Computed values

1. zinc-blende InN: revPBE (remark: doubtful) polycrystalline longitudinal sound velocity 5.140 km s⁻¹, polycrystalline transverse sound velocity 2.662 km s⁻¹, θ_D^el 346.8 K; vs measured: InN (P63mc): Debye temperature = 660 K (calorimetric, fit over narrow temperature range, heat capacity Debye fit)
2. stishovite (O₂Si): rSCAN calculated largest gap near E_F 6.313 eV, calculated energy gap between occupied and unoccupied states 6.313 eV; vs measured: optical gap = 8.75 eV (single crystal, 290 K, optical absorption threshold)
3. tetragonal O₂PtRb₃ (space group P4₂/mnm, no. 136), (100) surface, 9.7 Å film: DFT-PBE vacuum work function 2.15 eV
4. orthorhombic As₃Ga₄In₄P₅ (space group Amm2, no. 38): DFT (LDA) conduction-band effective mass 0.04 m0
5. θ-Al2O3 (space group C2/m), (110) surface, 11.4 Å film: PBE+D3(BJ) EA 3.08 eV; vs measured: Al2O3 (phase not stated): electron affinity = 1.35 eV
6. monoclinic AlAs₅Ga₄ (space group Cm, no. 8), (112̄0) surface, 8.1 Å film: HSE06@PBE EA 3.74 eV
7. orthorhombic O₂SZn₃ (space group Cmc2₁, no. 36), (110) surface, 15.5 Å film: PET-OMat-S (machine-learned potential) specific surface energy 0.53 J/m²
8. zinc-blende AlP (space group F-43m), neutral P vacancy, 54-atom cell, P-rich: DFT (r2SCAN) (remark: doubtful: it includes the strain energy of another functional's geometry) defect formation energy 4.79 eV
9. monoclinic Al₅Mg (space group P2/m, no. 10): DFT (LDA) density of states within about 0.4 eV of the Fermi energy 0.388 states/eV per atom
10. tetragonal Hg₃SeTe₂ (space group I4̄m2, no. 119), (100) surface, 9.0 Å film: DFT-PBEsol ionization potential (IP) 4.97 eV
11. rutile TiO2 (space group P42/mnm), (110) surface, 6.5 Å film: SevenNet-l3i5+D3(BJ) (machine-learned potential) specific surface energy 0.66 J/m²; vs measured: TiO2 (rutile, P42/mnm): mean surface energy = 2.2 J/m² (surface enthalpy)
12. trigonal Mo₃SeTe₇W (space group P3m1, no. 156), neutral antisite tungsten on the tellurium sublattice (site 5 of 7), 36-atom cell: DFT (r2SCAN) calculated energy gap between occupied and unoccupied states 0.000 eV
13. HfZrN2 (space group P4/nmm), neutral Hf vacancy, 32-atom cell, from the pure elements: MACE-MPA-0 (machine-learned potential) defect formation energy 2.35 eV
14. rock-salt SeSn (space group Fm3̄m, no. 225), (110) surface, 14.7 Å film: WC vacuum work function 4.09 eV; vs measured: SeSn (Pnma): work function = 3.9 eV
15. ScInN2 (space group P4/mmm), (110) surface, 6.8 Å film: rSCAN ionization potential (IP) 3.91 eV
16. trigonal FeGa₁₅Se₁₆ (space group P3m1, no. 156): PBE+D3(BJ) unit-cell parameter a 7.574 Å, c-axis length 15.54 Å